DFT results

fluorite-type Al2Cu
functional: PBEsol
volume: 15.7 A^3/atom
measured: Al2Cu (I4/mcm): volume 14.96 Å³/atom (diffraction)

K2Au3 (Immm, No. 71), (001) in-plane biaxial strain of +2.4%
functional: r2SCAN
volume: 27.9 A^3/atom
measured: unstrained K2Au3 (Immm): volume 27.04 Å³/atom (diffraction)

Y3Si6N11 (P4bm, No. 100), (001) in-plane biaxial strain of +0.5%
functional: PBEsol
volume: 11.9 A^3/atom

GeSi3C6 (Cm, No. 8)
functional: PBE
volume: 9.9 A^3/atom

PtTa4C4Sn (P3m1, No. 156)
functional: PBEsol
volume: 15.6 A^3/atom

ZrTi5 (P-6m2, No. 187), pressurized to 5 GPa
functional: EAM (force field)
volume: 18.0 A^3/atom

YAlO3 (I4/mcm, No. 140)
functional: PBE
volume: 10.3 A^3/atom
measured: YAlO3 (P63/mmc): volume 12.34 Å³/atom (diffraction)

rock salt LaS
functional: PBEsol
volume: 24.5 A^3/atom
measured: volume 24.24 Å³/atom (diffraction)

Sc5InN6 (C2/m), -0.5% biaxial strain in the (100) plane
functional: PET-OMat-S (machine-learned potential)
volume: 11.7 A^3/atom

GdHgPb (P63/mmc)
functional: PBE
volume: 27.5 A^3/atom

InGaAlAs3 (Imm2, No. 44)
functional: PET-OMat-S (machine-learned potential)
volume: 25.5 A^3/atom

SrBiNO2 (I4/mcm, No. 140), pressurized to 7.5 GPa
functional: PBEsol
volume: 13.9 A^3/atom

Sn5Ge2Si3 (R3m, No. 160), uniaxially strained by +3% along [0001]
functional: PBE
volume: 29.3 A^3/atom

Mg2CdZnO4 (P4/mmm)
functional: PBE+D3(BJ)
volume: 10.8 A^3/atom

InVO4 (I41/amd, No. 141)
functional: PET-OMAD-S (machine-learned potential)
volume: 12.2 A^3/atom
measured: InVO4 (Cmcm): volume 13.53 Å³/atom (diffraction)

Sn3Ge5 (Pmm2, No. 25)
functional: PBEsol
volume: 27.1 A^3/atom

LaYGeI2 (R3m, No. 160), (0001) in-plane biaxial strain of +1%
functional: PBE+D3(BJ)
volume: 34.4 A^3/atom

AuSbPI (Pmc21), at 2 GPa
functional: PBE+D3(BJ)
volume: 23.6 A^3/atom

K3ScCl6 (Fm-3m)
functional: r2SCAN
volume: 31.3 A^3/atom

Ga3PSb2 (Imm2), -2.4% biaxial strain in the (010) plane
functional: MACE-MPA-0 (machine-learned potential)
volume: 25.5 A^3/atom

Ti3SiO8 (C2/m, No. 12)
functional: PBEsol
volume: 9.7 A^3/atom

SrHgO2 (Pnma)
functional: r2SCAN
volume: 15.8 A^3/atom
measured: SrHgO2 (P3221): volume 20.14 Å³/atom (diffraction)

Mn2AuZn (P4/mmm, No. 123)
functional: PBE
remark: not the ground state
volume: 15.4 A^3/atom

MgTe (P63mc, No. 186)
functional: PBE
volume: 34.5 A^3/atom

Mg5Se2Te3 (Cm, No. 8)
functional: SevenNet-0 (machine-learned potential)
volume: 31.2 A^3/atom

TiMoSi (P-62m, No. 189)
functional: SevenNet-0 (machine-learned potential)
volume: 15.2 A^3/atom

TiSiO4 (Cmmm, No. 65)
functional: PBEsol
volume: 9.1 A^3/atom

GaAl5As6 (Cm, No. 8), uniaxially strained by +1% along [100]
functional: PBE
volume: 23.8 A^3/atom

GeSi3 (R3m, No. 160), pressurized to 4 GPa
functional: PET-OMAD-S (machine-learned potential)
volume: 19.7 A^3/atom

Sc2InN3 (Immm), +2.4% biaxial strain in the (001) plane
functional: PBEsol
volume: 12.1 A^3/atom

rock salt YN
functional: LAK
volume: 15.0 A^3/atom
measured: volume 14.50 Å³/atom (diffraction)

BaSe3 (P-421m, No. 113), uniaxially strained by -1.5% along [100]
functional: PBEsol
volume: 26.8 A^3/atom
measured: unstrained BaSe3 (P-421m): volume 28.15 Å³/atom (diffraction)